With DFT-LDA, we obtain for a sheet of WSe₂ (+1.5% in-plane uniaxial strain perpendicular to the shortest lattice vector) a vacuum work function of 5.08 eV. With GGA-PBE, we obtain for zinc-blende InP (uniaxial [110] strain of -2%) (remark: without LO-TO splitting) a highest phonon wavenumber at q = 0 (without LO–TO splitting) of 288 cm⁻¹. Experiment gives unstrained InP (zincblende, F-43m) a highest zone-centre phonon of 308.2 cm⁻¹ (4.2 K, quoted from earlier work). With PET-OMAD-S (machine-learned potential), we obtain for tetragonal AuAg₉InSn (P4mm) (uniaxial [001] strain of -1%) an energy relative to the unstrained structure of 0.333 meV/atom and a uniaxial stress (+ tensile, − compressive) of -0.600 GPa. Calculations on rhombohedral MoCoNiSi₃ (R3m) with GGA-PBE yield a D(E) averaged from about 0.2 eV below to about 0.2 eV above EF of 0.640 states/eV per atom. Calculations on trigonal PbHgSSe (P3m1) with GGA-PBE yield a computed min. direct gap of 0.802 eV. With GGA-PBE, we obtain for orthorhombic YAl₃InN₅ (Imm2) (constrained to the YSc₃InN₅ lattice) an electron band mass of 0.09 m₀. With PBE+D3(BJ), we obtain for monoclinic Sb₄S₄BrI₃ (Pm) (uniaxial [001] strain of +0.5%) an electron band mass of 0.35 m₀. Calculations on tetragonal GeSc₂Te₄ (I4̄m2) with GGA-PBEsol yield a density of 5.705 g/cm³, a mean nearest-neighbour (NN) spacing of 2.884 Å, an a-axis length of 5.828 Å, a c-axis length of 11.53 Å and a mean distance d_avg of the 6 nearest atoms from the Sc site of 2.902 Å. With r2SCAN+rVV10, we obtain for trigonal ZnGe₂SiO₅ (P3m1) a cell volume per atom of 12.7 Å³/atom. With DFT-LDA, we obtain for trigonal TaTi₅C₄Si₂ (P3̄m1) a ΔHf of -0.91 eV/atom. With PET-OMAD-S+D3(BJ) (machine-learned potential), we obtain for rhombohedral ZnGeN₂ (R3m) a frequency of the lowest Γ-point optical mode (negative values denote imaginary frequencies) of 117.8 cm⁻¹. Calculations on SnGe3Si2N8 (Pm) (-0.75% uniaxial strain along [100]) with GGA-PBE yield an average lateral strain of 0.197 %.